DFT results

[r2SCAN meta-GGA] BaAs3 [P21/c]: ΔEf = -0.77 eV/atom
[DFT (PBEsol)] InTlF6 [R-3]: V/N = 15.3 Å³ per atom
[rVV10] LaTiNi2Ge2 [P-3m1], +2% biaxial strain in the (0001) plane: mean density of states in a window of roughly ±0.2 eV centred on EF = 0.713 states/eV per atom
[rVV10] C4Br4S3 [P-1]: V/N = 22.4 Å³ per atom
[r2SCAN meta-GGA] Ti2PdNiSi4 [Pm]: minimum first-shell coordination distance d_min of Si = 2.399 Å, distance from Si to its farthest first-shell neighbor = 2.846 Å
[r2SCAN+D3(BJ)] C2H6IN [Pbca]: V/N = 12.3 Å³ per atom
[DFT (PBEsol)] SrPtGa2Si [I4mm], under 5 GPa pressure: calculated band gap = 0.00 eV
[optB86b-vdW] Cu2MnGeS4 [I-42m]: magnetic moment per atom = 0.63 Bohr magnetons per atom
[DD-r2SCANH] 2H-gallium monophosphide: calculated band gap = 2.22 eV [expt.: GaP (P63mc): band gap = 2.19 eV (nanostructure, film, 10 K, photoluminescence excitation)]
[r2SCAN meta-GGA] Ti3NbCo2 [P4/mmm]: frequency of the lowest Γ-point optical mode (negative values denote imaginary frequencies) = 101.7 cm⁻¹
[B3PW91] stannic sulfide [R-3m], under 2 GPa pressure: calculated lowest direct band-gap energy E_dir = 2.844 eV [expt.: SnS2 (P-3m1) at ambient pressure: smallest direct gap = 2.88 eV (optical measurement)]
[DFT-LDA] Mn7Pd9 [I4/mmm] (remark: doubtful: it includes the strain energy of another functional's geometry): ΔEf = 0.00 eV/atom
[r2SCAN meta-GGA] Sr9Cd4Bi9 [Pbam], biaxially strained by +1% in the (010) plane: mean density of states in a window of roughly ±0.4 eV centred on EF = 0.282 states/eV per atom, strain energy = 1.363 meV/atom, mean in-plane normal stress in the tension-positive convention = 0.592 GPa
[SCAN] HfTaSnSe6 [P3m1]: mean density of states in a window of roughly ±0.2 eV centred on EF = 0.271 states/eV per atom
[DFT (PBEsol)] Ga2Al6N4Sb3As [Cm], uniaxial [010] strain of +4.5%, laterally clamped (remark: doubtful): strain energy = 10.81 meV/atom
[r2SCAN meta-GGA] TaCr2AlC2 [P63/mmc]: calculated band gap = 0.00 eV
[HSE12s+SOC] TiNb3C2P2 [P3m1]: mean density of states in a window of roughly ±0.2 eV centred on EF = 0.227 states/eV per atom
[r2SCAN meta-GGA] ordered Sr0.5Ca0.5ZnCl4 [I-4]: ΔEf = -2.06 eV/atom
[DFT (PBEsol)] α-PbO2-type tin(IV) oxide: absorption edge at α = 10 μm⁻¹ = 3.409 eV, reflectance (589 nm) = 15.53 %, optical constant n at 589 nm = 2.286, extinction coefficient κ (λ = 589 nm) = 0.163, optical constant n at 193 nm = 2.243, extinction coefficient κ (λ = 193 nm) = 0.729 [expt.: SnO2 (P42/mnm): refractive index = 2 (at 589 nm)]
[HSE06 hybrid DFT] ScFeSb [P63mc]: magnetic moment per atom = 0.68 Bohr magnetons per atom
[HSE06@PBE] ordered Hg0.5Mg0.5Se [R3m], keeping the HgMgS2 lattice: calculated band gap = 1.42 eV
[PET-OMAD-S+D3(BJ) (machine-learned potential)] H3Se2 [P1]: G_Hill = 7.91 GPa, VRH-averaged elastic modulus E = 19.74 GPa, VRH Poisson's ratio = 0.248
[AM05] TiMoPd4 [C2/m]: mean density of states in a window of roughly ±0.2 eV centred on EF = 0.697 states/eV per atom
[r2SCAN+SOC] BaBi2 [Cmcm]: ΔEf = -0.79 eV/atom
[HSE06 hybrid DFT] ordered GeSe0.75Te0.25, nanosheet: calculated band gap = 1.14 eV
[HSE06 hybrid DFT] Ag5Pt4Ni [Pmmm], keeping the Co5Pt4Ni lattice: calculated band gap = 0.00 eV
[DFT (PBEsol)] AgMnSi [P4/nmm]: frequency of the lowest Γ-point optical mode (negative values denote imaginary frequencies) = 79.58 cm⁻¹
[OFR2] TiNb2AlC2 [P63/mmc]: mean density of states in a window of roughly ±0.4 eV centred on EF = 0.308 states/eV per atom
[r2SCAN meta-GGA] GeSi5 [P-3m1], uniaxial [0001] strain of -2%: CBM effective mass = 0.29 m₀
[TASK] CoRh [P-3m1]: mean density of states in a window of roughly ±0.2 eV centred on EF = 0.954 states/eV per atom, average Fermi velocity = 3.830 10⁵ m/s, spin polarization near the Fermi level = -41.56 %, largest local magnetic moment (spin contribution) = 2.060 μB
[r2SCAN+D3(BJ)] C12Cl8N4O2 [C2/m]: ΔEf = 0.00 eV/atom
[rev-vdW-DF2] alpha-nitrogen (N), under 4 GPa pressure: V/N = 14.7 Å³ per atom